First-principles data

[r2SCAN meta-GGA] AgScSi2O6 [C2/c], temperature: 300: lattice thermal conductivity along [001] at room temperature obtained by solving the BTE with r2SCAN force constants = 4.61 W/m·K
[r2SCAN+rVV10] K6LiCu3Si2As6 [R32]: magnetic moment per atom = 0.0 μB per atom
[r2SCAN+rVV10] Li3LaAt6 [C2/m]: magnetic moment per atom = 0.0 μB per atom
[r2SCAN+rVV10] MgZnSe2 [R3m]: theoretical Eg = 2.1 eV
[Boltzmann equation in PET-MAD, on a structure that the potential relaxed and DFT didn't] ZnAl2O4 [Fd-3m], temperature: 300: mean phonon thermal conductivity κph at room temperature from the Peierls-Boltzmann equation with a learned interatomic potential = 25.79 W/m·K, largest principal value of the lattice thermal conductivity tensor at room temperature (machine learning interatomic potential, phonon BTE) = 25.79 W/m·K, LTC in the most thermally resistive direction at room temperature from the phonon Boltzmann equation with MLIP force constants = 25.79 W/m·K, lattice thermal conductivity anisotropy ratio κ_max/κ_min at room temperature (BTE, machine-learned potential) = 1.00, directionally averaged lattice thermal conductivity κL of the isotopically pure crystal at room temperature from the phonon BTE with an ML potential = 26.56 W/m·K, average fractional linewidth Γ/ω at room temperature from the phonon BTE with an ML potential = 0.85 %; vs experimental value: thermal conductivity 27.3 W/(m K) (ceramic, 97.0% dense, xenon flash)
[r2SCAN+rVV10] SnGe3Se4 [R3m]: bulk modulus B0 = 37 GPa
[r2SCAN+U] HoCu3CrTi3O12 [P2/c]: formation enthalpy = -2.5 eV/atom
[r2SCAN+rVV10] V7SbO20 [P1]: lowest optical phonon frequency = -50 cm^-1
[r2SCAN+rVV10] Nd2CdTe4 [Fd-3m]: V/N = 37 Å^3/atom
[r2SCAN meta-GGA] PdScTe [F-43m]: formation enthalpy = -0.9 eV/atom
[r2SCAN meta-GGA] TiNi4H [P4/mmm]: bulk modulus B0 = 213 GPa
[r2SCAN meta-GGA] VFe9Co2Si4 [R-3m]: V/N = 11 Å^3/atom
[r2SCAN meta-GGA] InN [Pbam]: bulk modulus B0 = 134 GPa; vs experimental value: InN (wurtzite, P63mc): bulk modulus 140 GPa (300 K, adiabatic, derived from measured elastic constants)
[DFT (PBEsol)] Fe4RuSi5 [Pmma], (115) surface, no spin: WF = 5.0 eV
[r2SCAN, harmonic] delafossite CuAlO2 [R-3m], element: Cu: lowest zone-centre optical mode frequency calculated with r2SCAN (negative if imaginary) = 158 cm^-1, maximum Γ-point phonon frequency ω_max (r²SCAN, no non-analytic term correction) = 773 cm^-1, lowest r2SCAN phonon frequency at zone-boundary points q = G/2 (negative if imaginary) = 77 cm^-1, frequency of the most unstable phonon mode from r2SCAN (negative, or 0 if all modes are stable) = 0 cm^-1, phonon cutoff frequency from r2SCAN = 881 cm^-1, average phonon frequency (r2SCAN) = 420 cm^-1; vs experimental value: highest zone-centre phonon 767.2 cm⁻¹ (rhombohedral delafossite, Raman spectroscopy)
[BSE on r2SCAN] C5H8ON2F4 [C2/c]: linear dichroism at the N 1s absorption edge = 12.38 Mb, E_CBM − E_peak for the first N K-edge XANES peak (BSE) = 7.4 eV